Computed values

Calculations on O5Tl5V in C2/m with DFT-r2SCAN yield a magnetic moment of 0.0 μB per atom.
Calculations on CoGe3Pd2Ti3 in Amm2 (+1% uniaxial deformation along [100], cell otherwise fixed) with AM05 yield a density of states within about 0.2 eV of the Fermi level of 0.773 states/eV per atom.
With PBE+D3(BJ), we obtain for S4Se4Sn3Ti in P3m1 (+2% uniaxial strain parallel to [0001]) a volume of 23 Å³ per atom.
With DFT-r2SCAN, we obtain for SrMgTi2O6 in P4mm (remark: doubtful: it includes the strain energy of another functional's geometry) a formation energy of -3.3 eV per atom.
With PBE+D3(BJ), we obtain for AuBiTe2 in P3m1 a formation energy of 0.1 eV per atom.
Calculations on alpha-PbO in P4/nmm (+2.25% biaxial strain in the (001) plane) with vdW-DF-cx yield an electron effective mass of 0.30 electron masses.
Calculations on In5Al3N8 in C2/m (+1% biaxial strain in the (010) plane) with DFT-r2SCAN yield a hole mass (harmonic mean over directions) of 0.701 m_e, an energy relative to the unstrained cell of 2.907 meV/atom and a mean in-plane stress, positive in tension of 4.423 GPa.
With rVV10, we obtain for GeSc4Te7 in P-3m1 a lowest optical phonon at the zone centre (negative if imaginary) of 16.21 cm⁻¹.
Calculations on S8Ti3Zr in P-4m2 with DFT (LDA) yield a formation energy of -1.4 eV per atom.
With GLLB-SC, we obtain for S3Se5W4 in Cm (ε_biax = -3.6% in the (100) plane) a calculated band gap of 1.4 eV.
With r2SCAN+D3(BJ), we obtain for Al2Ge4O11 in P-1 (+1% uniaxial deformation along [010], cell otherwise fixed) a mean distance to the nearest neighbour of 1.739 Å, a shortest distance from O to its first shell of neighbours of 1.692 Å and a longest distance from O to its first shell of neighbours of 1.949 Å.
With DFT (LDA), we obtain for Mo2Se3Te in P3m1 (ε_biax = -0.75% in the (0001) plane) a calculated smallest direct gap of 1.230 eV. In experiments on Mo2Se3Te (alloy, P63/mmc), the optical gap is 1.42 eV (1 layer, photoluminescence peak).